compound & system & measured & method & lowest optical-branch frequency at the BZ center (negative for an imaginary mode) [cm⁻¹] & ⟨ε_∞⟩ \\
\hline
rhombohedral LaAlO₃ & +3% uniaxial deformation along [0001] & unstrained LaAlO3 (perovskite, R-3c): electronic permittivity = 4.51 (single crystal, FTIR reflectivity with factorized TO-LO fit) & PBEsol & -72.11 & 4.762 \\